First-principles data

Calculations on Bi3Te2S (space group P-3m1, no. 164) with vdW-DF-cx yield a formation energy of -0.24 eV per atom.

With r2SCAN+rVV10, we obtain for TlYCl4 (space group P2/c) a formation energy of -2.19 eV per atom.

Experiment gives BiTeCl (P63mc) a formation enthalpy of -165.2 kJ/mol, or -0.5709 eV/atom (298 K, from decomposition vapour pressure data). Calculations on bismuth tellurochloride (space group P63mc, no. 186) with r2SCAN+D3 yield a formation energy of -0.71 eV per atom.

Calculations on Ba7O4I6 (space group Cm, no. 8) with r2SCAN+rVV10 yield a formation energy of -2.45 eV per atom.

Calculations on Lu3Hf4Nb3O20 (space group P-1, no. 2) with r2SCANh yield a formation energy of -3.57 eV per atom.

Calculations on 2H-silver nickelate (space group P63/mmc, no. 194) with r²SCAN yield a formation energy of -0.81 eV per atom.

With r²SCAN, we obtain for Ag3ZrF10 (space group P-3m1) a formation energy of -2.14 eV per atom.

Calculations on V9Ir3Si4 (space group I-42m, no. 121) with r²SCAN yield a formation energy of -0.60 eV per atom.

With r2SCAN+rVV10, we obtain for Li3GdCl6 (space group C2, no. 5) a formation energy of -2.31 eV per atom.

When BiOCl (P4/nmm) is measured, the formation enthalpy is -369 kJ/mol (tetragonal). With optB86b-vdW, we obtain for tetragonal bismuth oxychloride a formation energy of -1.46 eV per atom.

Calculations on AuInBi (space group F-43m, no. 216) with r²SCAN yield a formation energy of -0.07 eV per atom.

Calculations on ThMnH3 (space group P4/mmm, no. 123) with r²SCAN yield a formation energy of -0.18 eV per atom.